DFT results

crystal & space group & system & theory & remark & volume per atom [Å^3/atom] & lab value \\
\hline
ordered MnIn0.2Al0.8 & P4/mmm, No. 123 & - & MACE-MPA-0 (machine-learned potential) & - & 14 & - \\
Ta2W4Mo & R-3m, No. 166 & under uniaxial strain of -1.2% in the [0001] direction & EAM (force field) & - & 16 & - \\
FeB-type TiB & - & under uniaxial strain of +4.5% in the [100] direction & r2SCAN+rVV10 & - & 11 & unstrained TiB (Pnma): volume 10.67 Å³/atom (diffraction) \\
BaSr2Hg4 & Immm, No. 71 & ε_biax = -1.5% in the (001) plane & DFT-HSE06 & - & 33 & - \\
Al2TeS4 & C2/m, No. 12 & - & r2SCAN+D3(BJ) & - & 23 & - \\
HgZn2Cd2STe4 & P1 & P1 order with 67% unlike pairs & Stillinger-Weber (force field) & - & 30 & - \\
NaMnSnO4 & Cmcm, No. 63 & - & PBE+U & - & 13 & - \\
Cr6AlSi & P4/mmm, No. 123 & - & r2SCAN-L & doubtful & 12 & - \\
CsGaSe3 & Cc, No. 9 & - & DFT-HSE06 & - & 35 & CsGaSe3 (P21/c): volume 32.34 Å³/atom (diffraction) \\
Ag2HfSe3 & Cmc2_1, No. 36 & - & DFT-PBEsol & - & 25 & - \\
MgZrN2 & I41/amd & - & DFT (LDA) & - & 11 & - \\
Pb2HgSeTe2 & Imm2, No. 44 & - & PET-MAD-S 1.6 (machine-learned potential) & - & 31 & - \\
Sn4GeS4Se & R3m & - & DFT-r2SCAN & - & 25 & - \\
CsRb3P2Br10 & Pmm2, No. 25 & P = 1 GPa & DFT-PBEsol & - & 33 & - \\
Ti2GaN MAX phase & - & under uniaxial strain of -0.8% in the [1-100] direction & DFT-PBEsol & - & 13 & - \\
YNi4Si6 & I-42m, No. 121 & - & MS0 & - & 14 & - \\
In4NAs3 & Pmm2, No. 25 & ε_biax = +1.5% in the (001) plane & DFT-r2SCAN & - & 25 & - \\
AgInSe2 & Fd-3m, No. 227 & - & DFT-r2SCAN & - & 23 & AgInSe2 (I-42d): volume 27.00 Å³/atom (diffraction) \\
Ni2CoTaO6 & R3 & - & DFT-r2SCAN & - & 10 & - \\
Ca2PtAu & Amm2, No. 38 & - & vdW-DF2 & - & 26 & - \\
Zr5Sb4 & P63/mcm & -1% biaxial strain in the (11-20) plane & PET-OMAD-S (machine-learned potential) & - & 21 & - \\
LaC2 & Fm-3m & - & rSCAN & - & 18 & LaC2 (I4/mmm): volume 16.95 Å³/atom (diffraction) \\
NaScBi2O6 & R3, No. 146 & - & DFT-r2SCAN & - & 14 & - \\
RbNiO6I & P312, No. 149 & P = 4.5 GPa & DFT-HSE06 & - & 14 & - \\